r2SCAN meta-GGA run on InGaP2 (Pm, no. 6) finished: computed bandgap = 1.34 eV [experimental value: InGaP2 (alloy, F-43m): band gap = 1.9 eV (295 K)]
DFT-LDA run on Si3Ge2Sn (P3m1, no. 156), indium replacing tin, 1 in 4 finished: ΔE_sub = 0.30 eV
DFT (PBE) run on CuPt-ordered GaInSb2, (11-20) surface, 6.7 Å film (remark: doubtful: it includes the strain energy of another functional's geometry) finished: γ_surf = 0.41 J/m^2
PBE0@PBE run on ZnMg2O3 (P21/m, no. 11), neutral oxygen vacancy defect (next to 5 Mg and 1 Zn), 24-atom cell finished: computed largest energy gap near the Fermi level = 3.719 eV, computed energy separation between the highest filled and lowest empty states = 3.719 eV
PET-OMat-S (machine-learned potential) run on HfTiGe2Si2 (C2) finished: formation energy per atom = -0.43 eV/atom
WC run on PtTiSi2 (P21/m, no. 11), (010) surface, 7.4 Å film finished: near-Fermi-level density of states (DOS, window half-width ≈ 0.2 eV) = 0.789 states/eV per atom
DFT (PBE) run on PbLa2S4 (I-42d, no. 122), aluminum replacing lead, 1 in 4 finished: average distance from the dopant site to its 8 nearest neighbors = 2.980 Å, ΔV/V (per-atom volumes) = 5.028 %
r2SCAN meta-GGA run on RuTe2, (010)-oriented film, about 13 Å thick, with S for the outermost Te finished: E_vac − E_CBM = 4.76 eV
DFT (PBEsol) run on Mo2WGe4Si2 (C2/m, no. 12), (001) surface, 12.5 Å film finished: γ_surf = 1.67 J/m^2
DFT (PBE) run on SnGe2Si5 (R3m) finished: computed energy separation between the highest filled and lowest empty states = 0.068 eV
LAK run on 4H-SiC (P63mc), Sb substituting for Si (site 2 of 2), 1 in 16 (remark: doubtful: it includes the strain energy of another functional's geometry) finished: ΔE_sub = 5.53 eV
DFT-LDA run on Mg2PCl (P-6m2, no. 187), (11-20) surface, 11.2 Å film finished: computed bandgap = 1.10 eV
PBE+D3(BJ) run on NbWS3Se (P3m1), As substituting for S (site 3 of 3), 8.33% As finished: unit-cell edge length a = 3.270 Å, c-axis lattice parameter = 12.01 Å, average distance from the dopant site to its 3 nearest neighbors = 2.546 Å, ΔV/V (per-atom volumes) = -0.034 %
r²SCAN+D3(BJ) run on Ga3Al3As2P4 (Cm, no. 8) finished: directional harmonic mean hole mass ⟨1/mh*⟩⁻¹ = 0.256 m_e
vdW-DF-C09 run on TaMoS4 (P-6m2), P substituting for S (next to 3 Mo), 1 in 16 (remark: doubtful) finished: near-Fermi-level density of states (DOS, window half-width ≈ 0.4 eV) = 0.436 states/eV per atom
DFT (PBEsol) run on Ga2TeSe, 2D sheet (remark: doubtful) finished: E_vac − E_CBM = 4.17 eV
DFT (PBEsol) run on NbSiAs, (100)-oriented film, about 10 Å thick, with Ge for the outermost As finished: ⟨dNN⟩ = 2.566 Å, vertical distance between the top and bottom atoms = 8.720 Å, substituent–host nearest-neighbor distance in the film = 2.667 Å
DFT-LDA run on GaAl4, (001) film, about 12 Å thick ({311} on the underlying cubic axes), with Tl for the outermost Al finished: near-Fermi-level density of states (DOS, window half-width ≈ 0.2 eV) = 0.370 states/eV per atom
revPBE+D3(BJ) run on In2SeS (P-3m1, no. 164), 2D sheet, 1 layer finished: formation energy per atom = -0.44 eV/atom
r²SCAN+rVV10 run on Cr2Nb2CN (P4mm, no. 99), tungsten replacing niobium (next to 4 C and 1 N), 1 in 8 finished: near-Fermi-level density of states (DOS, window half-width ≈ 0.4 eV) = 0.411 states/eV per atom
PBE+D3(BJ) run on PtTiSe4 (C2/m, no. 12) finished: volume = 20.8 Å3/atom
rSCAN run on GeSi5 (P-1, no. 2), arsenic replacing germanium, 1 in 4 (remark: doubtful: it includes the strain energy of another functional's geometry) finished: ΔE_sub = 0.39 eV
DFT (PBEsol) run on ZrHfC2 (R-3m, no. 166) finished: volume = 12.5 Å3/atom
r2SCAN meta-GGA run on PdTi3Si4 (Pm, no. 6) finished: unit-cell edge length a = 4.939 Å, unit cell dimension b = 3.669 Å, c-axis lattice parameter = 6.550 Å, lattice angle β of the conventional cell = 90.10 deg